Calculated properties

At the HSE06@PBE level, InTe (indium monotelluride) (space group R3m) shows a computed band-gap energy of 0.66 eV. In experiments on InTe (I4/mcm), the band gap is 0.22 eV (polycrystal, optical absorption).
At the r2SCAN meta-GGA level, B2AsN (space group R3m) shows a density of 4.693 g/cm^3, a mean NN distance of 1.722 angstrom, a length of lattice vector a of 3.033 angstrom, a cell length c of 29.45 angstrom and a N-site bond length averaged over the 4 nearest neighbours of 1.753 angstrom.
At the r2SCAN meta-GGA level, NbTiN$_{2}$ (space group I4$_{1}$/amd) shows a volume of 10.2 Å³/atom.
According to DFT (PBE), MoHfCN (space group P3m1) ((0001) in-plane biaxial strain of -3%, no out-of-plane cell relaxation) has an average DOS within approximately ±0.2 eV of the Fermi level of 0.333 states/eV per atom and a mean magnitude of the group velocity on the Fermi surface of 3.746 10⁵ m/s.
According to DFT (PBEsol), Mg2SnGeO6 (space group Cm) has a volume of 11.8 Å³/atom.
At the HSEsol level, 1T-vanadium(II) chloride (remark: not the ground state) shows a magnetization M of 1.00 μ_B/atom.
At the HSE03 level, ZrHf$_{2}$O$_{6}$ (space group P$\bar{3}$m1) shows a computed band-gap energy of 4.97 eV.
At the SevenNet-0 (machine-learned potential) level, ZrN (space group P63/mmc) (+0.5% uniaxial strain along [0001]) shows a lowest optical phonon frequency at Γ (imaginary shown as negative) of 84.79 cm^-1.
At the DFT (PBE) level, NbTiSiGe (space group Pmm2) shows an average DOS within approximately ±0.2 eV of the Fermi level of 0.541 states/eV per atom.
At the DFT (PBEsol) level, Sc$_{2}$InBN$_{4}$ (space group Cm) (keeping the InAl$_{2}$BN$_{4}$ lattice) shows a mean NN distance of 1.760 angstrom and a Sc-site bond length averaged over the 4 nearest neighbours of 1.995 angstrom.
According to DFT (PBEsol), Ag2CuAl (space group P4/mmm) (at 8 GPa) has an average DOS within approximately ±0.2 eV of the Fermi level of 0.278 states/eV per atom and a mean magnitude of the group velocity on the Fermi surface of 11.13 10⁵ m/s.
At the AM05 level, a two-dimensional (2D) nanosheet of TiMoSe$_{4}$ (keeping the HfTiSe$_{4}$ lattice) shows a magnetization M of 0.04 μ_B/atom.
According to DFT (PBEsol), a sheet of AlIn4GaS6 (on the lattice of AlIn4GaSe6) (remark: doubtful) has a conduction band minimum below the vacuum level of 4.94 eV.
According to DFT (PBEsol), NiAs-type CrSb (space group P63/mmc) (no spin) (remark: doubtful: it includes the strain energy of another functional's geometry) has a total energy with respect to the ferromagnetically initialized calculation of 261.0 meV per Cr atom.
At the r2SCAN meta-GGA level, Al2SiO5 (space group C2/c) shows a relative energy vs. the Pnma polymorph of 78.82 meV per atom.
At the PBE+D3(BJ) level, VTlP$_{2}$Br$_{2}$ (space group P$\bar{6}$m2) shows a volume of 23.0 Å³/atom.
According to PET-OMAD-S (machine-learned potential), Si5C3Ge2 (space group R3m) has a G$_{H}$ of 59.86 GPa, a polycrystalline Young's modulus (Hill) of 155.1 GPa, a C11 of 181.5 GPa, a C12 of 65.34 GPa, a C13 of 104.6 GPa and a C33 of 271.2 GPa.
At the DFT (PBEsol) level, AlGaInP$_{3}$ (space group P3m1) shows a computed band-gap energy of 0.91 eV.
According to DFT-LDA, CuO2 (space group Cmcm) (at 5 GPa) has an average DOS within approximately ±0.2 eV of the Fermi level of 0.846 states/eV per atom.
At the DFT (PBE) level, Co$_{3}$Tb$_{2}$Si$_{5}$ (space group C2/c) shows a ΔE$_{f}$ of -0.77 eV per atom.
According to DFT (PBE), Zn$_{3}$Hg$_{2}$SeTe$_{4}$ (space group Imm2) (+3% biaxial strain parallel to (001)) (remark: doubtful) has a ΔE vs. the undeformed cell of 8.589 meV per atom.
At the DFT (PBE) level, Li$_{2}$PtF$_{6}$ (lithium hexafluoroplatinate(IV)) (space group P4$_{2}$/mnm) (+2% biaxial strain parallel to (001)) shows a volume of 12.0 Å³/atom. When unstrained Li2PtF6 (P42/mnm) is measured, the volume is 10.93 Å³/atom (150 K, diffraction).
At the SevenNet-0 (machine-learned potential) level, ordered In$_{0.5}$Al$_{1.5}$O$_{3}$ (space group Cm) (-0.5% biaxial strain parallel to (001)) shows a ΔE vs. the undeformed cell of 0.508 meV per atom and a half-trace of the in-plane stress tensor (compression negative) of -1.498 GPa.
At the DFT (PBE) level, GeSc$_{2}$Te$_{4}$ (space group I$\bar{4}$m2) shows a computed band-gap energy of 0.24 eV.
According to PBE+U, ordered CdSe$_{0.5}$Te$_{0.5}$ (space group R3m) (keeping the Hg$_{2}$SeTe lattice) (remark: doubtful: the gap is so narrow that the bands may be crossed or inverted) has a computed E$_{g}$ (direct) of 0.123 eV.
At the PET-OMat-S (machine-learned potential) level, modified-fluorite ruthenium dioxide (at a pressure of 3 GPa) shows a volume of 9.6 Å³/atom. Measurements on RuO2 (P42/mnm) at ambient pressure find a volume of 10.46 Å³/atom (diffraction).
At the DFT (PBEsol) level, TiHf$_{2}$N$_{3}$ (space group C2/m) (under uniaxial strain of -1% in the [001] direction) shows a length of lattice vector a of 13.62 angstrom, a b-axis lattice constant of 3.141 angstrom, a cell length c of 6.165 angstrom, a density of 11.56 g/cm^3, a mean NN distance of 2.166 angstrom and a shortest Ti–neighbor distance in the first coordination shell of 2.127 angstrom.
At the DFT-LDA level, WSSe (space group Cm) shows a computed E$_{g}$ (direct) of 1.395 eV. Experimentally, WSSe (alloy, P63/mmc) has an optical gap of 1.77 eV (1 layer, micro-photoluminescence peak).
According to DFT-LDA, anti-CdI2-type dititanium oxide has an average DOS within approximately ±0.2 eV of the Fermi level of 0.358 states/eV per atom.
At the PET-MAD-S 1.6 (machine-learned potential) level, ZnHgSTe (space group R3m) shows a volume of 27.2 Å³/atom.
At the MACE-MPA-0 (machine-learned potential) level, 1T-platinum ditelluride (-0.5% biaxial strain parallel to (10$\bar{1}$0)) shows a lowest optical phonon frequency at Γ (imaginary shown as negative) of 99.78 cm^-1.
According to GFN1-xTB (tight binding), alpha-silicon nitride (space group P31c) (-1% biaxial strain parallel to (0001)) has a volume of 11.3 Å³/atom. Experiment gives unstrained Si3N4 (P31c) a volume of 10.49 Å³/atom (diffraction).